formula, space group, case, method, remark, result, measured
A15 V3Si, Pm-3n, -, MACE-MPA-0 (machine-learned potential), -, ΔEf -0.46 eV/atom, "formation enthalpy -163 kJ/mol (give or take 0.018, at 298.15 K, by fluorine combustion calorimetry)"
orthorhombic NbWO4, Cmmm, "biaxial ε∥ = -2.4%, (001) plane", DFT (PBE), -, DOS within ~0.2 eV of EF 0.510 states/eV per atom; E_strain 21.08 meV per atom; average in-plane stress (tensile positive) -11.72 GPa, -
monoclinic H12CrP4Cl2I, C2/m, -, DFT-LDA, -, highest spin moment of any atom 2.981 μB, -
NiAl3, R-3m, +1.5% biaxial strain in the (0001) plane, DFT-LDA, doubtful, mean Fermi speed 6.249 10⁵ m/s; E_strain 3.429 meV per atom, -
wurtzite BN, -, "biaxial ε∥ = -2.4%, (0001) plane", PBE+D4, without LO-TO splitting, top zone-centre optical mode 1155 cm^-1, "unstrained BN (hexagonal layered (h-BN), P63/mmc): highest zone-centre phonon 1365 cm⁻¹ (powder, Raman spectroscopy)"
tetragonal Cs2AuSbI6, P4/mmm, -, DFT (PBEsol), doubtful, D(EF) 0.214 states/eV per atom, -
tetragonal PtPb3Se3Te, P4/mmm, -, RPBE, -, ΔEf -0.22 eV/atom, -
Mo4Se7S, -, "sheet, +1% biaxial strain in its plane", HSE06@PBE, -, calculated energy band gap 1.96 eV, -
tetragonal Fe6CoPt, P4/mmm, -, PW91, -, DOS within ~0.2 eV of EF 0.635 states/eV per atom; DOS spin polarization near EF -35.90 %; highest spin moment of any atom 2.725 μB, -
β-Si3N4, P63/m, -2.4% biaxial strain in the (10-10) plane, HSE06@PBE, -, calculated minimum direct band gap 6.363 eV, "unstrained Si3N4 (c (cubic), Fd-3m): band gap 4.8 eV"
rhombohedral ordered PbSe0.5Te0.5, R-3m, -, DFT-LDA, -, ΔEf -0.44 eV/atom, -
tetragonal InGa4As2Sb3, I-4m2, -, PBE+D3(BJ), doubtful: it includes the strain energy of another functional's geometry, ΔEf -0.11 eV/atom, -
monoclinic NbWS3Se, C2/m, "biaxial ε∥ = -0.75%, (100) plane", GFN1-xTB (tight binding), "doubtful: the cells may differ in a second way, such as a distortion that only some of them made, so their differences needn't come from the stated change", DOS within ~0.4 eV of EF 0.538 states/eV per atom; E_strain 0.223 meV per atom, -
ScInN2, R-3m, -, PET-MAD-S 1.6 (machine-learned potential), -, volume per atom 11.9 Å3/atom, -
trigonal PbZnSe2, P3m1, -, HSE06 hybrid DFT, -, calculated energy band gap 0.00 eV, -
VNiSi, F-43m, +3.38% shear strain between [001] and [110], SevenNet-l3i5 (machine-learned potential), -, E_strain 2.913 meV per atom; shear stress 2.029 GPa, -